With r2SCANh, we obtain for MgAl2O4 spinel a Debye temperature of 866 K. In the lab, it shows a Debye temperature of 862 K (300 K, from elastic constants, derived from measured elastic moduli at T).
With PBE0, we obtain for YAG (Y3Al5O12) in Ia-3d, no. 230 a Debye temperature of 745 K. Experimentally, it has a Debye temperature of 747 K (garnet, from elastic constants).
Calculations on pyrite FeS2 in Pa-3, no. 205 with r2SCAN0 yield a Debye temperature of 717 K. In the lab, FeS2 (Pa-3) shows a Debye temperature of 630 K (calorimetric, Debye fit near T/theta = 0.3).
Calculations on C40 VSi2 in P6422 with HSE06 yield a Debye temperature of 839 K. As measured, it has a Debye temperature of 665 K (calorimetric, low-temperature specific heat).
With r2SCAN0, we obtain for fluorite CdF2 in Fm-3m, no. 225 a Debye temperature of 342 K. As measured, CdF2 (Fm-3m) has a Debye temperature of 328 K.
With HSE06, we obtain for Mo2BC in Cmcm a Debye temperature of 754 K. As measured, Mo2BC (Cmcm) has a Debye temperature of 529 K (complex orthorhombic, calorimetric, nominal composition).
With r2SCANh, we obtain for rock-salt AgBr in Fm-3m, no. 225 a Debye temperature of 147 K. Measurements on it find a Debye temperature of 140 K (calorimetric, Debye fit near T = 0.3 theta).
Calculations on CoPS3 in C2/m with HSE06+D3 (remark: D3 may have made this false; near a switch in D3) yield a Debye temperature of 355 K.
With PBE0, we obtain for rock-salt PbTe in Fm-3m a Debye temperature of 185 K. When PbTe (Fm-3m) is measured, the Debye temperature is 125 K (cubic, single crystal).
Calculations on rutile MnF2 in P4_2/mnm, no. 136 with HSE06+D3 (remark: D3 may have made this false) yield a Debye temperature of 394 K. Measurements on it find a Debye temperature of 397.6 K (rutile, 298 K, from elastic constants, from Hill average sound velocities at room temperature, resonance).
Calculations on trirutile NiTa2O6 with r2SCAN0 yield a Debye temperature of 519 K.
Calculations on cubic CoSe2 in Pa-3, no. 205 with B3LYP yield a Debye temperature of 321 K. In the lab, it shows a Debye temperature of 345 K (calorimetric, low-temperature specific heat).
With HSE06+D3, we obtain for GdRh in Pm-3m a Debye temperature of 227 K. Experiment gives it a Debye temperature of 198 K (CsCl type, polycrystal, calorimetric, heat pulse calorimetry).
Calculations on tetragonal YNi2B2C in I4/mmm, no. 139 with B3LYP yield a Debye temperature of 511 K. In the lab, it shows a Debye temperature of 533 K (single crystal, calorimetric, from 8 T normal-state data at 3.5-20 K, heat-pulse thermal relaxation calorimetry).
With r2SCAN0, we obtain for rhombohedral Sb2Te3 in R-3m a Debye temperature of 148 K. Measurements on it find a Debye temperature of 160 K (approximate value).
Calculations on cubic HgCr2Se4 in Fd-3m, no. 227 with HSE06+D3 (remark: D3 may have made this false) yield a Debye temperature of 247 K. In the lab, HgCr2Se4 (Fd-3m) shows a Debye temperature of 540 K (spinel, high temperature range).
With HSEsol, we obtain for IrSb3 in Im-3 a Debye temperature of 321 K. In the lab, it shows a Debye temperature of 303 K (skutterudite).
With r2SCANh, we obtain for type-I clathrate Ba4Cu3Ge20 (remark: perhaps far from converged in the k-mesh) a Debye temperature of 273 K. As measured, it has a Debye temperature of 306 K (clathrate, calorimetric, heat capacity).
Calculations on cubic LaIn3 in Pm-3m, no. 221 with HSE06+D3 yield a Debye temperature of 244 K. As measured, it has a Debye temperature of 170 K (AuCu3 type, calorimetric, specific heat).
Calculations on rock-salt TiN in Fm-3m with r2SCAN0 (remark: perhaps far from converged in the k-mesh) yield a Debye temperature of 982 K. Experiment gives it a Debye temperature of 650 K.
With r2SCANh, we obtain for hcp Cd a Debye temperature of 218 K. Measurements on it find a Debye temperature of 209 K (low-temperature value).
Calculations on DyCuGe in P63mc with B3LYP yield a Debye temperature of 300 K.
Calculations on tetragonal GdRh2Si2 in I4/mmm, no. 139 with r2SCAN0 yield a Debye temperature of 483 K.
With r2SCAN0, we obtain for rock-salt RbF in Fm-3m, no. 225 a Debye temperature of 228 K. In the lab, it shows a Debye temperature of 212 K (NaCl structure, 298 K, from elastic constants).
With r2SCANh, we obtain for corundum (Al2O3) a Debye temperature of 1052 K. As measured, it has a Debye temperature of 1035 K (α, low-temperature limit).
Calculations on perovskite GdMnO3 with HSEsol yield a Debye temperature of 491 K. In the lab, it shows a Debye temperature of 474 K (calorimetric, approximate, from low-temperature specific heat).
Calculations on berthierite (FeSb2S4) with HSEsol yield a Debye temperature of 261 K. In experiments on it, the Debye temperature is 247 K (orthorhombic berthierite, ceramic, calorimetric, heat capacity below 6 K).
With B3LYP, we obtain for AlB2-type MgB2 a Debye temperature of 1038 K. In the lab, MgB2 (P6/mmm) shows a Debye temperature of 1050 K (calorimetric, specific heat).
With HSE06, we obtain for rock-salt VN in Fm-3m a Debye temperature of 908 K. In the lab, VN (Fm-3m) shows a Debye temperature of 420 K (B1, calorimetric, computed per mole of metal atoms only, low-temperature specific heat).
With HSE06+D3, we obtain for orthorhombic ZnSb in Pbca, no. 61 a Debye temperature of 273 K. Experimentally, it has a Debye temperature of 248 K (orthorhombic ZnSb, single crystal, calorimetric, heat capacity).
With PBE0, we obtain for InSb-I a Debye temperature of 211 K. Experiment gives InSb (F-43m) a Debye temperature of 202 K.
With PBE0, we obtain for zinc-blende GaSb a Debye temperature of 277 K. In experiments on it, the Debye temperature is 267 K (sphalerite, 298 K).